Compound & Space group & Case & lab value & Functional & Total magnetic moment per atom [μB/atom] \\
\hline
Hf2 N4 V1 Zr1 & Pmmm & on the lattice of Hf2ZrTiN4 & - & optB86b-vdW & 0.0 \\
BaSrRu2O6 & Imm2 & - & - & DFT (PBEsol) & 0.3 \\
K3 Os1 S4 & I4/mmm & - & - & PBEsol+SOC & 0.1 \\
Re1 S3 Se1 Ti1 & R3m & - & - & HSE06+D3(BJ) & 0.1 \\
Co1 Pd5 & Cmmm & at 7.5 GPa & - & DFT-LDA & 0.6 \\
Br1 Eu1 O1 & P4/nmm & +2.4% uniaxial strain along [001] & - & HSE06+D3(BJ) & 2.0 \\
Fe3 Mn1 Ni1 Pd3 & Pmm2 & +0.8% biaxial strain in the (001) plane & - & r2SCAN meta-GGA & 1.9 \\
Co1 Fe2 Ni1 & P-6m2 & - & - & DFT (PBEsol) & 1.7 \\
F6 Mo1 Sb1 & R-3 & on the lattice of MoBiF6 & - & WC & 0.4 \\
rutile VO2 & P42/mnm & +2.4% uniaxial strain along [110], other dimensions held & - & OFR2 & 0.3 \\
CsCl-type CoSi & Pm-3m & spins alternating (001) planes & - & r2SCAN meta-GGA & 0.0 \\
Mn3ZnGe2 & P6/mmm & - & - & HSE03 & 1.4 \\
U2NiCdSn2 & P-6m2 & - & - & r2SCAN meta-GGA & 1.1 \\
C2 Cd1 Fe1 O6 & R-3 & spins alternating (10-11) planes & - & r2SCAN meta-GGA & 0.0 \\
Au1 Gd1 O1 S1 & Cmme & - & - & mBEEF & 1.8 \\
Al1 Mn1 & Pm-3m & - & - & DFT (PBEsol) & 0.9 \\
MnPdNiGa & I-4m2 & +2% biaxial strain in the (001) plane & - & DFT (PBEsol) & 1.0 \\
Co5 Rh3 & I-4m2 & - & - & rMS-RPBEl & 1.4 \\
Cr3 Mn1 Se8 & R-3m & - & - & DFT-LDA & 0.8 \\
Hg2CuTi-type Mn2CoGe & - & +3.6% uniaxial strain along [110] & unstrained Mn2CoGe (F-43m): saturation moment per atom = 0.7475 μB (polycrystal, 5 K, SQUID) & DFT-LDA & 0.7 \\
Cu4 Ni3 Ru1 & Cmm2 & +3.38% shear strain between [010] and [100] & - & OFR2 & 0.2 \\
Ca2 In1 Ir1 O6 & C2/m & - & - & DFT (PBEsol) & 0.2 \\
Ca2 Cr1 O6 Sb1 & C2/m & spins up-up-down & Ca2 Cr1 O6 Sb1 (P21/c): saturation moment per atom = 0.235 μB (polycrystal, 2 K, magnetization) & optPBE-vdW & 0.1 \\
MnRu2As & P4/mmm & spins up-up-down & - & DFT-LDA & 0.3 \\